Simulation summary

* TlSe (I4/mcm): PET-OMat-S (machine-learned potential) volume 30 Å³ per atom; vs expt.: volume = 28.02 Å³/atom (diffraction)
* gallium aluminum oxide GaAlO3 (R3c, No. 161), uniaxial strain ε = -3% along [0001]: revPBE+D3 volume 9 Å³ per atom
* SbSeI (Pnma): PBE+D3(BJ) volume 31 Å³ per atom; vs expt.: volume = 31.15 Å³/atom (diffraction)
* AgBiPI (Pm, No. 6), 1.5 GPa: DFT (LDA) volume 25 Å³ per atom
* Ge3Si3N8 (Pm), -1.6% biaxial strain in the (001) plane: PET-OMAD-S (machine-learned potential) volume 11 Å³ per atom
* TiWGe2Si2 (C2): DFT-PBEsol volume 14 Å³ per atom
* Zr2Pd5Zn5 (Cm), -0.8% biaxial strain in the (001) plane: DFT-PBE volume 16 Å³ per atom
* ordered Mg0.4Zn0.6Se0.2Te0.8 (R3m, No. 160): PET-OMAD-S+D3(BJ) (machine-learned potential) volume 28 Å³ per atom
* ordered Ga0.4Al0.6P (I-4m2, No. 119), 3 GPa: SCAN volume 20 Å³ per atom
* cesium lanthanum chloride CsLaCl4 (R-3m, No. 166), 3 GPa: DFT-PBE volume 31 Å³ per atom
* Pt-Fe-Co-Ni compound PtFeCo3Ni3 (P4mm, No. 99): EAM (force field) volume 11 Å³ per atom
* Ga2SeS (P-6m2): DFT (LDA) volume 22 Å³ per atom
* Cd3BN3 (P4/mmm, No. 123): PET-OMat-S (machine-learned potential) volume 14 Å³ per atom
* lead tin selenide PbSn3Se8 (Cmmm, No. 65): DFT-PBEsol volume 28 Å³ per atom
* ordered Sc0.25In0.25Al0.5N (P3m1, No. 156): CHGNet 0.3.0 (machine-learned potential) volume 13 Å³ per atom
* wurtzite mercury telluride (P63mc, No. 186): DFT-r2SCAN volume 36 Å³ per atom; vs expt.: HgTe (F-43m): volume = 33.70 Å³/atom (diffraction)
* Ir-Co-Al compound IrCoAl2 (Fm-3m, No. 225), uniaxial strain ε = +1% along [111]: DFT-PBEsol volume 13 Å³ per atom
* scandium aluminate (ScAlO3) (I4/mcm, No. 140): rigid-ion Morse (force field) volume 10 Å³ per atom; vs expt.: ScAlO3 (Pnma): volume = 9.30 Å³/atom (293 K, diffraction)
* magnesium tin antimonide Mg6SnSb (Amm2, No. 38): DFT-PBEsol volume 23 Å³ per atom
* rhodium dioxide (RhO2) (P42/mnm, No. 136), uniaxial strain ε = +0.75% along [110]: PET-OMat-S (machine-learned potential) volume 11 Å³ per atom
* Heusler MnPd2Ge, biaxial ε∥ = +1.5%, (001) plane: CHGNet 0.3.0 (machine-learned potential) volume 15 Å³ per atom
* Cu-Ag-Sn compound Cu2AgSn (Fm-3m, No. 225): SevenNet-l3i5 (machine-learned potential) volume 16 Å³ per atom
* lanthanum bismuth aluminum oxide LaBiAl2O6 (I-42m, No. 121), biaxial ε∥ = +1.5%, (001) plane: PBE+D3 volume 11 Å³ per atom
* hcp yttrium: DFT-PBE volume 33 Å³ per atom; vs expt.: volume = 33.79 Å³/atom (diffraction)
* stannite-type CZTS, biaxial ε∥ = +2.25%, (110) plane: DFT-PBEsol volume 20 Å³ per atom; vs expt.: unstrained Cu2ZnSnS4 (I-4): volume = 20.02 Å³/atom (293 K, diffraction)
* MgSb2TiS6 (R3): PBEsol+U volume 22 Å³ per atom
* Rb2CaSnBr6 (P4/mmm): PET-OMat-S (machine-learned potential) volume 39 Å³ per atom
* NaLiGe2 (C2/c): PET-OMat-S (machine-learned potential) volume 27 Å³ per atom
* bismuth telluride Bi8Te9 (R-3m, No. 166), biaxial ε∥ = +2%, (0001) plane: rVV10 volume 37 Å³ per atom; vs expt.: unstrained Bi8Te9 (R-3m): volume = 34.02 Å³/atom (diffraction)
* WVSe4 (P-6m2): PBE+D3(BJ) volume 20 Å³ per atom
* CuAu-I-type PtMn: DFT (LDA) (remark: doubtful: the run may have ended in a false, metastable or unconverged electronic or spin state) volume 13 Å³ per atom; vs expt.: volume = 14.66 Å³/atom (diffraction)
* rubidium silver manganese fluoride Rb2AgMnF6 (Fm-3m, No. 225), uniaxial strain ε = -1.6% along [111]: DFT-PBEsol volume 16 Å³ per atom